Simulation summary

When Cs2VI5Br (I4mm) is calculated with r2SCAN, the unit cell dimension a is 8.364 Å, the c-axis length is 10.83 Å, the ρ_calc is 4.520 g cm⁻³ and the average nearest-neighbor distance is 2.960 Å.

We ran r2SCAN on CaTiP2O8 (C2/m) ((100) in-plane biaxial strain of +3.6%) and found that its unit cell dimension a is 7.827 Å, its b is 5.418 Å, its c-axis length is 7.258 Å, its ρ_calc is 2.998 g cm⁻³, its average nearest-neighbor distance is 1.629 Å and its shortest P–X distance (X in the first shell) is 1.503 Å.

When ordered YAs0.5Sb0.5 (R-3m) is calculated with r2SCAN, the unit cell dimension a is 4.239 Å, the c-axis length is 20.99 Å, the ρ_calc is 5.713 g cm⁻³ and the average nearest-neighbor distance is 2.975 Å.

When NiTa2Se6 (nickel tantalum selenide) (C2/m) is calculated with r²SCAN+rVV10, the unit cell dimension a is 12.65 Å, the b is 3.391 Å, the c-axis length is 10.41 Å, the ρ_calc is 7.554 g cm⁻³, the average nearest-neighbor distance is 2.447 Å and the β angle of the conventional unit cell is 118.3 deg.

When intermetallic YbPt5 (P6/mmm) (uniaxially strained by +2.4% along [0001]) is calculated with r2SCAN, the unit cell dimension a is 5.282 Å, the c-axis length is 4.497 Å, the ρ_calc is 17.55 g cm⁻³, the average nearest-neighbor distance is 2.734 Å, the shortest Pt–X distance (X in the first shell) is 2.641 Å and the maximum distance from Pt to its first-shell neighbors is 2.717 Å.

When ordered BaSi0.25Ge0.75 (Cm) is calculated with r2SCAN, the unit cell dimension a is 10.16 Å, the b is 8.548 Å, the c-axis length is 6.542 Å, the ρ_calc is 5.045 g cm⁻³, the average nearest-neighbor distance is 3.010 Å and the β angle of the conventional unit cell is 112.8 deg.

When La4NiO8 (lanthanum nickel oxide) (Cmmm) (uniaxially strained by +1% along [001]) is calculated with r2SCAN, the unit cell dimension a is 5.288 Å, the b is 12.66 Å, the c-axis length is 5.360 Å, the ρ_calc is 6.868 g cm⁻³, the average nearest-neighbor distance is 2.091 Å and the shortest Ni–X distance (X in the first shell) is 1.829 Å.

When CaCoF5 (calcium cobalt fluoride) (C2/m) ((001) in-plane biaxial strain of -2%) is calculated with r2SCAN, the unit cell dimension a is 7.410 Å, the b is 8.145 Å, the c-axis length is 7.410 Å, the ρ_calc is 3.287 g cm⁻³, the average nearest-neighbor distance is 1.925 Å and the shortest Co–X distance (X in the first shell) is 1.836 Å.

When Na2CN2 (C2/m) ((001) in-plane biaxial strain of -1%) is calculated with HSE06, the unit cell dimension a is 4.968 Å, the b is 4.938 Å, the c-axis length is 5.681 Å, the ρ_calc is 2.204 g cm⁻³, the average nearest-neighbor distance is 1.704 Å and the shortest N–X distance (X in the first shell) is 1.231 Å.

When intermetallic Ti4ZnRh (P4/nmm) (under 8 GPa) is calculated with r2SCAN, the unit cell dimension a is 3.007 Å, the c-axis length is 19.80 Å, the ρ_calc is 6.675 g cm⁻³, the average nearest-neighbor distance is 2.666 Å, the shortest Rh–X distance (X in the first shell) is 2.644 Å and the maximum distance from Rh to its first-shell neighbors is 2.644 Å.

When Ti2Pd3NiGe3 (titanium palladium nickel germanide) (Amm2) ((001) in-plane biaxial strain of -2.25%) is calculated with r2SCAN, the unit cell dimension a is 3.623 Å, the b is 11.04 Å, the c-axis length is 6.666 Å, the ρ_calc is 8.618 g cm⁻³, the average nearest-neighbor distance is 2.519 Å and the shortest Ni–X distance (X in the first shell) is 2.490 Å.

We ran HSE06 on karrooite (MgTi2O5) (Cmcm) and found that its unit cell dimension a is 3.719 Å, its b is 9.706 Å, its c-axis length is 10.00 Å, its ρ_calc is 3.679 g cm⁻³ and its average nearest-neighbor distance is 1.881 Å. When it is measured, a = 3.739, b = 9.719, c = 10.016 Å (powder XRD, on the paper's own axes) and the density is 3.58 g/cm³.

We ran PBEsol on ZrSiC2 (P3m1) ((0001) in-plane biaxial strain of -1%) and found that its unit cell dimension a is 3.272 Å, its c-axis length is 22.36 Å, its ρ_calc is 4.593 g cm⁻³, its average nearest-neighbor distance is 1.970 Å, its shortest Zr–X distance (X in the first shell) is 2.086 Å and its maximum distance from Zr to its first-shell neighbors is 2.254 Å.

When Hf5Mn4Cu (P4/mmm) (+1.2% uniaxial strain along [110]) is calculated with PBEsol, the unit cell dimension a is 3.141 Å, the c-axis length is 15.74 Å, the ρ_calc is 12.57 g cm⁻³, the average nearest-neighbor distance is 2.684 Å, the shortest Mn–X distance (X in the first shell) is 2.643 Å and the maximum distance from Mn to its first-shell neighbors is 2.748 Å.

We ran r²SCAN+D3(BJ) on C12H16Cl2CuN4O2 (P-1) and found that its unit cell dimension a is 3.754 Å, its b is 7.888 Å, its c-axis length is 12.21 Å, its ρ_calc is 1.768 g cm⁻³ and its average nearest-neighbor distance is 1.228 Å. As measured, it has a = 3.802, b = 8.014, c = 12.261 Å (single crystal, 123 K, single-crystal X-ray diffraction, on the paper's own axes).

We ran r2SCAN on Rh3ReAs4 (rhodium rhenium arsenide) (Pm) and found that its unit cell dimension a is 5.683 Å, its b is 3.527 Å, its c-axis length is 6.252 Å, its ρ_calc is 10.53 g cm⁻³, its average nearest-neighbor distance is 2.447 Å and its β angle of the conventional unit cell is 90.65 deg.

When CaZn2O3 (calcium zinc oxide) (Immm) (under 20 GPa) is calculated with HSE06, the unit cell dimension a is 2.987 Å, the b is 4.069 Å, the c-axis length is 10.14 Å, the ρ_calc is 5.898 g cm⁻³, the average nearest-neighbor distance is 2.007 Å and the shortest O–X distance (X in the first shell) is 1.891 Å.

When BiVF6 (R-3) is calculated with r2SCAN, the unit cell dimension a is 5.296 Å, the ρ_calc is 5.197 g cm⁻³ and the average nearest-neighbor distance is 1.985 Å.

We ran r2SCAN on B1 CdTe ((111) in-plane biaxial strain of +0.75%) and found that its unit cell dimension a is 6.100 Å, its ρ_calc is 7.025 g cm⁻³, its average nearest-neighbor distance is 3.050 Å, its shortest Cd–X distance (X in the first shell) is 3.050 Å, its maximum distance from Cd to its first-shell neighbors is 3.050 Å and its relative change in the (111) interplanar spacing is -0.758 %. Measurements on unstrained CdTe (F-43m) find a density of 5.85 g/cm³ (300 K).

We ran r2SCAN on CaSiP2O8 (C2/c) (-3.6% uniaxial strain along [001]) and found that its unit cell dimension a is 15.37 Å, its b is 5.013 Å, its c-axis length is 7.419 Å, its ρ_calc is 3.318 g cm⁻³, its average nearest-neighbor distance is 1.611 Å and its shortest P–X distance (X in the first shell) is 1.501 Å.

When In3Al2Sb5 (R3m) is calculated with r2SCAN, the unit cell dimension a is 4.530 Å, the c-axis length is 55.47 Å, the ρ_calc is 5.091 g cm⁻³ and the average nearest-neighbor distance is 2.737 Å.

We ran r2SCAN on HfPdSb (hafnium palladium antimonide) (P-62m) and found that its unit cell dimension a is 6.980 Å, its c-axis length is 4.146 Å, its ρ_calc is 11.58 g cm⁻³, its average nearest-neighbor distance is 2.725 Å, its shortest Sb–X distance (X in the first shell) is 2.626 Å and its maximum distance from Sb to its first-shell neighbors is 2.955 Å.

We ran r2SCAN on intermetallic CaPdZnGa2 (I-4m2) (under 2.5 GPa) and found that its unit cell dimension a is 4.181 Å, its c-axis length is 10.47 Å, its ρ_calc is 6.373 g cm⁻³, its average nearest-neighbor distance is 2.638 Å and its Zn-site bond length averaged over the 4 nearest neighbours is 2.502 Å.

We ran HSE06+D3 on tetragonal BiOBr and found that its unit cell dimension a is 3.897 Å, its c-axis length is 8.498 Å, its ρ_calc is 7.847 g cm⁻³, its average nearest-neighbor distance is 2.599 Å, its shortest O–X distance (X in the first shell) is 2.313 Å and its maximum distance from O to its first-shell neighbors is 2.313 Å. As measured, it has a = 3.92, c = 8.09 Å (PbFCl type) and a density of 8.08 g/cm³ (288 K).

We ran r2SCAN on intermetallic Ta2Cr (I4/mmm) (uniaxially strained by +0.5% along [110]) and found that its unit cell dimension a is 3.125 Å, its c-axis length is 9.725 Å, its ρ_calc is 14.48 g cm⁻³, its average nearest-neighbor distance is 2.663 Å, its shortest Ta–X distance (X in the first shell) is 2.663 Å and its maximum distance from Ta to its first-shell neighbors is 3.362 Å.

We ran rev-vdW-DF2 on VSCl (C2/m) and found that its unit cell dimension a is 11.91 Å, its b is 3.226 Å, its c-axis length is 5.707 Å, its ρ_calc is 3.611 g cm⁻³, its average nearest-neighbor distance is 2.342 Å and its β angle of the conventional unit cell is 96.74 deg.

When intermetallic Nb5Ir4Pd (P4/mmm) (uniaxially strained by -1% along [001]) is calculated with r2SCAN, the unit cell dimension a is 2.861 Å, the c-axis length is 19.39 Å, the ρ_calc is 14.02 g cm⁻³, the average nearest-neighbor distance is 2.786 Å, the shortest Ir–X distance (X in the first shell) is 2.763 Å and the maximum distance from Ir to its first-shell neighbors is 2.861 Å.

We ran r2SCAN on intermetallic FeCo7 (Fm-3m) and found that its unit cell dimension a is 7.046 Å, its ρ_calc is 8.892 g cm⁻³, its average nearest-neighbor distance is 2.491 Å and its minimum distance from Co to any other atom is 2.491 Å.

When YSc4N5 (R-3m) is calculated with r2SCAN, the unit cell dimension a is 3.246 Å, the c-axis length is 39.76 Å, the ρ_calc is 4.652 g cm⁻³, the average nearest-neighbor distance is 2.286 Å, the shortest Sc–X distance (X in the first shell) is 2.275 Å and the maximum distance from Sc to its first-shell neighbors is 2.278 Å.

We ran r2SCAN on Zr2WRu3Si3 (zirconium tungsten ruthenium silicide) (Amm2) and found that its unit cell dimension a is 3.733 Å, its b is 10.97 Å, its c-axis length is 6.669 Å, its ρ_calc is 9.161 g cm⁻³, its average nearest-neighbor distance is 2.528 Å and its shortest Si–X distance (X in the first shell) is 2.396 Å.

We ran r²SCAN+D3(BJ) on 1T-NbSe2 (P-3m1) and found that its unit cell dimension a is 3.482 Å, its c-axis length is 6.241 Å, its ρ_calc is 6.356 g cm⁻³, its average nearest-neighbor distance is 2.598 Å, its shortest Nb–X distance (X in the first shell) is 2.598 Å and its maximum distance from Nb to its first-shell neighbors is 2.598 Å. Experiment gives it a = 3.53, c = 6.29 Å (1T). Experiment gives NbSe2 (2H, P63/mmc) a density of 6.3 g/cm³.

When C5H4N2O2 (P2_1/m) is calculated with HSE06+D3, the unit cell dimension a is 5.986 Å, the b is 6.210 Å, the c-axis length is 7.434 Å, the ρ_calc is 1.611 g cm⁻³, the average nearest-neighbor distance is 1.152 Å and the β angle of the conventional unit cell is 112.2 deg. Experiment gives it a = 6.008, b = 6.352, c = 7.483 Å (single crystal, 293 K, single-crystal X-ray diffraction, on the paper's own axes).